DFT results

| Compound | Space group | Case | Theory | Theoretical Eg^dir [eV] | experimental value |
|---|---|---|---|---|---|
| CsLuS2 (cesium lutetium sulfide) | R-3m | (11-20) surface plane, 8.1 Å thick film | HSE06@PBE | 3.437 | - |
| GaAl4PAs4 | R3m | (11-20) surface, 6.0 Å film | PBEsol+D3(BJ)-ATM | 0.303 | - |
| chalcopyrite CuGaSe2 | I-42d | (110) surface, 4.0 Å film | MS2 | 2.128 | bulk CuGaSe2 (chalcopyrite, I-42d): band gap 1.67 eV |
| As2GaIn2P (010) surface | Cm | 8.3 Å thick film | PBE0@PBE | 2.457 | - |
| CdTe (cadmium telluride) | - | (110) surface plane, 7.0 Å thick film | PBE0@PBE | 2.849 | bulk CdTe (zincblende, F-43m): band gap 1.49 eV (298 K, direct) |
| ordered In0.5Al0.5N | R3m | - | PBEsol | 0.809 | In0.5Al0.5N (alloy, wurtzite, P63mc): optical gap 2.56 eV (film, sputtered on sapphire, degenerate n-type 10^20-10^21 cm-3, Burstein-Moss shifted) |
| HSi | P-3m1 | two-dimensional crystal, 1L | LDA (VWN) | 2.331 | - |
| baddeleyite-type HfO2 (010) surface | - | 5.2 Å thick film | RPBE | 1.817 | bulk HfO2 (monoclinic, P21/c): smallest direct gap 5.61 eV (powder, 300 K, diffuse reflectance) |